First-principles data

According to PBE, PtNiAl$_3$ (P3m1) has an atomic volume of 15.1 Å3/atom.
At the PBEsol level, SnTiN$_2$ (R$\bar{3}$m) (at 15 GPa) shows an atomic volume of 11.1 Å3/atom.
At the SevenNet-l3i5 (machine-learned potential) level, LiCd$_2$Al$_2$ (P4/nmm) shows an atomic volume of 22.0 Å3/atom.
According to r²SCAN+rVV10, MoSTe (R3m) ((0001) plane strained biaxially by +2.4%) has an atomic volume of 22.1 Å3/atom.
At the PBE level, Zr$_3$Si$_3$N$_8$ (P$\bar{6}$) shows an atomic volume of 13.9 Å3/atom.
According to SevenNet-0 (machine-learned potential), ordered Hf$_{0.5}$Ti$_{0.5}$NbO$_4$ (Pm) (+1.2% [100] uniaxial strain) has an atomic volume of 12.1 Å3/atom.
As measured, unstrained KAlSiO4 (P63) has a volume of 14.35 Å³/atom (diffraction). At the PBEsol level, kalsilite (KAlSiO$_4$) (P6$_3$) ((0001) plane strained biaxially by -1%) shows an atomic volume of 14.3 Å3/atom.
According to MACE-MPA-0+D3(BJ) (machine-learned potential), Al2InGaO6 (R3) (at 4 GPa) has an atomic volume of 9.7 Å3/atom.
According to PBEsol, Au$_2$ZnO$_4$ (I4$_1$/amd) has an atomic volume of 14.1 Å3/atom.
According to PBE, ordered Ge$_{0.2}$Si$_{0.8}$ (Cm) has an atomic volume of 21.1 Å3/atom.
At the PET-OMat-S (machine-learned potential) level, Sr$_2$NbZrO$_6$ (P4/mmm) (at 5 GPa) shows an atomic volume of 13.7 Å3/atom.
At the revPBE+D3(BJ) level, AuHg$_3$ (Pm$\bar{3}$m) shows an atomic volume of 20.8 Å3/atom.
At the MACE-MPA-0 (machine-learned potential) level, AlWMoNi (F$\bar{4}$3m) shows an atomic volume of 14.1 Å3/atom.
At the PBEsol level, HfNbTi$_2$O$_8$ (Cm) ((001) plane strained biaxially by +0.75%) shows an atomic volume of 13.1 Å3/atom.
At the LDA level, ZnSiN$_2$ (P3m1) ((0001) plane strained biaxially by +3.6%) shows an atomic volume of 10.7 Å3/atom.
According to PBE+D3(BJ), ordered MoS$_{0.25}$Se$_{1.75}$ (P3m1) has an atomic volume of 19.4 Å3/atom.